When monoclinic Cd3Hg2Se3Te2 (Cm) is calculated with DFT-HSE06, the calculated energy gap is 0.49 eV.

When tetragonal FrNa2AsS4 (I-42m) (+1.5% (100) biaxial strain) is calculated with DFT-HSE06, the calculated energy gap is 3.29 eV.

When orthorhombic Sr2Ru2NiIrAs4 (C222) (-3.6% (010) biaxial strain) is calculated with DFT-HSE06, the calculated energy gap is 0.00 eV.

We ran PBE0 on orthorhombic BrCl (bromine(I) chloride) (Cmcm) and found that its calculated energy gap is 3.95 eV.

When YCdCu (I4mm) (on the lattice of YAgCu) is calculated with HSE12s, the calculated energy gap is 0.00 eV.

When orthorhombic SrCu2O3 (Cmmm) (under 10 GPa pressure) is calculated with mBEEF, the calculated energy gap is 0.00 eV.

When tetragonal KNaO (P4/nmm) is calculated with evGW0@PBEsol, the calculated energy gap is 4.53 eV.

We ran PBE0-1/3 on RbTaSe2 (P-6m2) and found that its calculated energy gap is 1.90 eV.

We ran DFT-HSE06 on Zn2GaPN4 (I-4) (+1% biaxial strain in the (001) plane) and found that its calculated energy gap is 3.78 eV.

When rhombohedral Pb2CdSnS4 (R-3m) (lattice fixed to that of Pb2CdSnSe4) is calculated with B3LYP, the calculated energy gap is 1.51 eV.

When tetragonal AgCd2AlTe4 (I-42m) is calculated with DFT (LDA), the calculated energy gap is 0.66 eV.

When orthorhombic Cs2KRbAu4Se4 (Imm2) is calculated with HISS, the calculated energy gap is 2.86 eV.

When rhombohedral perovskite BiAlO3 (+0.8% (11-20) biaxial strain) is calculated with DD-RSH-CAM, the calculated energy gap is 5.05 eV.

When orthorhombic Rh3Zn (Pmmm) is calculated with vdW-DF-cx, the calculated energy gap is 0.00 eV.

When tetragonal MgPtPd2 (P4/mmm) (-2% (001) biaxial strain) is calculated with DFT-HSE06, the calculated energy gap is 0.00 eV.

We ran DFT-HSE06 on tetragonal TiAuAg2 (I4/mmm) (remark: doubtful: it relaxed to a cell whose proportions differ from the given one's by over 8%) and found that its calculated energy gap is 0.00 eV.

We ran r2SCAN+D4 on Ga3Al2AsSb4 (Imm2) (+1.5% uniaxial strain along [010]) and found that its calculated energy gap is 0.55 eV.

We ran DFT (LDA) on chalcopyrite ZnSnAs2 (I-42d) (+1% biaxial strain in the (001) plane, other dimensions held) and found that its calculated energy gap is 0.00 eV. Experiment gives unstrained ZnSnAs2 (I-42d) a band gap of 0.7 eV (polycrystal, thermal gap from Arrhenius slope of high-temperature conductivity).

When CdAl4P4Te (R3m) is calculated with HISS, the calculated energy gap is 1.06 eV.

When PoAl2S4 (I4/m) is calculated with DD-RSH-CAM, the calculated energy gap is 2.92 eV.

We ran r2SCAN+D3(BJ)-ATM on tetragonal CaCu2GeSi (I4mm) and found that its calculated energy gap is 0.00 eV.

We ran DFT (LDA) on W2Se3Te (P3m1) (+3% biaxial strain in the (0001) plane, other dimensions held) and found that its calculated energy gap is 0.45 eV.

We ran DD-RSH-CAM+SOC on tetragonal MgCdZn2Se4 (P-42m) and found that its calculated energy gap is 2.76 eV.

We ran HSEsol on tetragonal Cd2SnGeAs4 (I-42m) and found that its calculated energy gap is 0.00 eV.